GGA-PBEsol predicts that Li3Bi (Cmcm) has a computed energy band gap of 0.34 eV. Experiment gives Li3Bi (Fm-3m) a band gap of 0.7 eV (thermal gap).

rSCAN gives YAgTe₂ (No. 113) a computed energy band gap of 1.11 eV.

HISS predicts that Li₂CaBr₄ (110) (No. 12) (8.1 Å film) has a computed energy band gap of 6.15 eV.

HSE06 hybrid DFT gives ordered LaPSe₀.₂₅S₀.₇₅ (No. 31) a computed energy band gap of 0.81 eV.

EV93 gives Na4La2TcReN8 (C2) a computed energy band gap of 1.80 eV.

HISS gives ordered Cs₀.₅Rb₀.₅ZnP (11-20) (No. 164) (6.1 Å film) a computed energy band gap of 1.91 eV.

HISS+SOC gives the (100) surface of Lu2Ni2In (P4/mbm) (3.6 Å film) a computed energy band gap of 0.00 eV.

rVV10 gives a sheet of ordered Hf₀.₇₅Zr₀.₂₅Se₁.₅Te₀.₅ (No. 8) (2 layers) a computed energy band gap of 0.00 eV.

HSE06 hybrid DFT gives BaSbO3 (R-3) a computed energy band gap of 1.55 eV. In the lab, BaSbO3 (breathing-distorted cubic perovskite, Fm-3m) shows a smallest direct gap of 2.54 eV (powder, 300 K, diffuse reflectance spectroscopy).

PBEsol+DMFT predicts that Hf₂ZrNbN₄ (No. 119) has a computed energy band gap of 0.00 eV.

HSE06 hybrid DFT gives a (010) film of Sc5HfZn6 (about 14 Å thick ({110} on the underlying cubic axes), with Y for the outermost Sc) a computed energy band gap of 0.00 eV.

GGA-PBEsol gives a (001) film of CoSe₂ (about 10 Å thick) a computed energy band gap of 0.00 eV.

r2SCAN meta-GGA predicts that Y3SnGe3 (Cmcm) has a computed energy band gap of 0.00 eV.

WC gives ordered Cd₀.₆Zn₀.₄Te (No. 8) a computed energy band gap of 0.84 eV. In experiments on Cd0.6Zn0.4Te (alloy, F-43m), the band gap is 1.84 eV (film, 4.5 K, exciton photoluminescence plus binding energy).

GGA-PBEsol gives Lu₃ScIn₂F₁₄ (No. 44) a computed energy band gap of 4.04 eV.

HSE12 predicts that MgPb₂Se₃ (No. 164) has a computed energy band gap of 0.80 eV.

TM gives Ti₃Fe₂Pd (110) (No. 123) (10.1 Å film) a computed energy band gap of 0.00 eV.

PBEsol+DMFT gives TiNb₂Cu (110) (No. 99) (4.6 Å film) a computed energy band gap of 0.00 eV.

DFT-LDA predicts that a (100) film of Ru₄Ir₄Co (about 8 Å thick (on the ordered crystal's own axes), with Pt for the outermost Ir) has a computed energy band gap of 0.00 eV.

EV93 predicts that SrY₄Rh₅ (110) (No. 123) (9.6 Å film) has a computed energy band gap of 0.00 eV.

optB88-vdW predicts that RuPdP (110) (No. 216) (5.9 Å film) has a computed energy band gap of 0.00 eV.

HSE06 hybrid DFT predicts that YSc₃Ni₄ (10-10) (No. 166) (3.8 Å film) has a computed energy band gap of 0.00 eV.

r2SCAN meta-GGA gives V₃Ru (110) (No. 225) (8.4 Å film) a computed energy band gap of 0.00 eV.

DFT-LDA gives a sheet of ordered In₀.₇₅Ga₀.₂₅Se₀.₅S₀.₅ (No. 6) (2 layers) a computed energy band gap of 1.04 eV.

GGA-PBEsol gives RbNaO (100) (No. 129) (6.1 Å film) a computed energy band gap of 0.91 eV.

HSE06 hybrid DFT gives Ti₂Pt₃Zn (100) (No. 12) (8.2 Å film) a computed energy band gap of 0.00 eV.

HISS predicts that ordered CdS₀.₄Se₀.₆ (11-20) (No. 160) (8.5 Å film) has a computed energy band gap of 2.73 eV.

DFT-LDA predicts that Cd2Zn3S4Se (Imm2) has a computed energy band gap of 1.19 eV.

BEEF-vdW predicts that MgLiCuSiSTe₃ (No. 1) has a computed energy band gap of 1.17 eV.

DFT-LDA predicts that Nb7Ir6 (R-3m) has a computed energy band gap of 0.00 eV.

HSE12s gives the (11-20) surface of Rb2MgFeH6 (P-3m1) (6.0 Å film) a computed energy band gap of 2.90 eV.

HSE12s+SOC gives ordered Ta₀.₅Nb₀.₅Mo (010) (No. 35) (11.4 Å film) a computed energy band gap of 0.00 eV.